Computed values

[HSE03] orthorhombic LaScO3 in Pnma: calculated band gap = 5.61 eV [expt.: band gap 6.0 eV (onset of optical conductivity)]
[revPBE] TiTaRu2 in Fm-3m, at 12 GPa: calculated band gap = 0.00 eV
[optB88-vdW] AlTaC2 in P63mc: mean electron mass = 0.44 electron masses
[PBEsol] Cr2MoSi6 in C222, (010) in-plane biaxial strain of +1%, no out-of-plane cell relaxation: energy relative to the unstrained cell = 3.794 meV/atom, mean in-plane stress, positive in tension = 5.150 GPa
[GW (G0W0@PBE)] ordered Ba0.5Sr0.5F2 in P4/mmm: calculated smallest direct gap = 9.613 eV
[WC] VNbO4 in P-4m2, on the lattice of LuNbO4: net moment = 0.33 μB per atom
[PET-OMat-S (machine-learned potential)] ordered CoNiGe0.5Si1.5 in Pm, under biaxial strain of -1% in the (001) plane: energy relative to the unstrained cell = 2.194 meV/atom, mean in-plane stress, positive in tension = -2.886 GPa
[PBE+D3(BJ)] 1T-NbTe2 in P-3m1: energy of formation = -0.42 eV per atom
[PBEsol] Cu3AgNi2 in Pm: energy of formation = 0.10 eV per atom
[PET-MAD-S 1.6 (machine-learned potential)] Hg3S2Se in P3m1: energy of formation = -0.23 eV per atom
[PET-MAD-S 1.6 (machine-learned potential)] PbHg4SeTe4 in R3m: volume = 36.5 Å³ per atom
[PBE+D3(BJ)] InGa3Te2Se2 in P3m1: elastic constant C33 = 33.12 GPa, elastic constant C44 = 11.11 GPa, Poisson's ratio (Hill average) = 0.244
[PBE] La2Bi in I4/mmm, +0.75% biaxial strain in the (001) plane: density of states within about 0.2 eV of the Fermi level = 1.343 states/eV per atom
[r2SCAN] V3Ti5Si8 in Cmmm, under uniaxial strain of +3% in the [001] direction: volume = 13.9 Å³ per atom
[LDA] NbZrHf2O8 in Amm2, shear strain of +4.5% between the [001] and [010] directions (remark: doubtful): density of states within about 0.4 eV of the Fermi level = 0.308 states/eV per atom
[PBEsol] HgP4 in P2_1/c (remark: doubtful): mean electron mass = 0.32 electron masses
[MACE-MPA-0 (machine-learned potential)] BiSb6 in C2/m: lowest optical phonon at the zone centre (negative if imaginary) = 26.65 cm⁻¹
[PBE+D3(BJ)] GeCrTe3 in R-3, under biaxial strain of +2% in the (0001) plane: volume = 26.9 Å³ per atom [expt.: unstrained GeCrTe3 (R-3): volume 27.36 Å³/atom (270 K, diffraction)]
[PBE+D3] ordered Ga2P0.5Sb0.5Bi in I-42m: volume = 28.3 Å³ per atom
[PBE0@PBE] MgSn3O4 in Amm2, under biaxial strain of -0.8% in the (001) plane: calculated smallest direct gap = 3.683 eV
[PBEsol] InAlSb2 in Cm, +0.75% biaxial strain in the (010) plane: mean electron mass = 0.03 electron masses
[MACE-MPA-0 (machine-learned potential)] ordered Ba0.5Sr0.5TiO3 in Pm: volume = 12.9 Å³ per atom
[PET-MAD-S 1.6 (machine-learned potential)] ordered In0.5Al0.5Bi in Pmmm: bulk modulus = 50 GPa
[MACE-MPA-0 (machine-learned potential)] Mg2PCl in R3m: elastic constant C44 = 6.52 GPa
[r2SCAN+rVV10] AlY3N4 in R-3m: volume = 13.0 Å³ per atom
[PBEsol] SrFe2ZrO6 in Imm2: volume = 10.7 Å³ per atom
[PBE+D3(BJ)] ordered Mg0.5Zn0.5O in Pmn2_1 (remark: doubtful): hole mass (harmonic mean over directions) = 0.883 m_e
[MACE-MPA-0+D3(BJ) (machine-learned potential)] PtHfS4 in P2/m, under uniaxial strain of +1.6% in the [001] direction: volume = 20.1 Å³ per atom
[PBEsol] TiSiO4 in Cmmm, under biaxial strain of -0.75% in the (001) plane (remark: doubtful): mean electronic relative permittivity = 5.713
[PBE] NbFeBa2O6 in P4/mmm, under biaxial strain of -1.6% in the (110) plane: density of states within about 0.2 eV of the Fermi level = 0.217 states/eV per atom, spin polarisation near the Fermi level = -47.13 %, largest spin moment on one atom = 3.805 μB, energy relative to the unstrained cell = 5.787 meV/atom, mean in-plane stress, positive in tension = -4.279 GPa
[PBE] MgZn4S5 in R3m (remark: without LO-TO splitting): top optical phonon = 381 cm⁻¹
[LDA] PtHfSSe3 in P3m1, shear strain of +4.5% between the [11-20] and [0001] directions: density of states within about 0.2 eV of the Fermi level = 0.139 states/eV per atom